Simulation summary

With DFT (PBEsol), we obtain for SrZrO3 (space group Pnma) (-1.2% uniaxial strain along [100]) a volume of 14 Å³ per atom. In the lab, unstrained SrZrO3 (Pnma) shows a volume of 13.79 Å³/atom (diffraction).
With DFT (PBEsol), we obtain for monoclinic MoCrMgO6 (space group Cm) a magnetic moment of 0.2 μB per atom.
With rVV10, we obtain for alpha-O (space group C2/m) (-3% biaxial strain in the (100) plane) a longest distance from O to its first shell of neighbours of 1.228 Å and a strain normal to the (100) plane of 2.966 %.
With HLE17, we obtain for rhombohedral Al2Zr6BC (space group R-3m) a density of states within about 0.4 eV of the Fermi level of 0.554 states/eV per atom.
Calculations on trigonal MoMn2S4Se2 (space group P3m1) with WC yield a magnetic moment of 0.2 μB per atom.
Calculations on cubic GaHf4S8 (space group F-43m) with SevenNet-0 (machine-learned potential) yield a formation energy of -1.4 eV per atom.
Calculations on Ca5Bi2O2 (space group P4/mmm) (+1.2% biaxial strain in the (001) plane) with SOGGA11 yield an onset of strong absorption (10 per μm) of 1.832 eV, a reflectance at 589 nm of 31.58 %, a refractive index at 589 nm of 3.373, an extinction coefficient at 589 nm of 0.774, a refractive index at 193 nm of 0.961 and an extinction coefficient at 193 nm of 1.528.
With r2SCAN meta-GGA, we obtain for Pb3SnSeSTe2 (space group Cm) an energy relative to the Pm order with 40% unlike pairs of -2.144 meV/atom.
With MACE-MPA-0 (machine-learned potential), we obtain for WCr4Mo2 (space group R-3m) a lowest optical phonon at the zone centre (negative if imaginary) of 154.1 cm⁻¹.
Calculations on delafossite CuScO2 (space group R-3m) (+4.5% (11-20) biaxial strain, out-of-plane dimension fixed) with HSE06 hybrid DFT yield an electron effective mass of 0.66 electron masses.
With HSE06 hybrid DFT, we obtain for cubic BiNa2Cs (space group Fm-3m) (constrained to the CsNa2Sb lattice) a calculated smallest direct gap of 0.711 eV and a hole mass (harmonic mean over directions) of 0.152 m_e.
With HSE06 hybrid DFT, we obtain for tetragonal InAlPt (space group P4/nmm) (+0.75% strain applied along the [100] axis) a calculated band gap of 0.0 eV.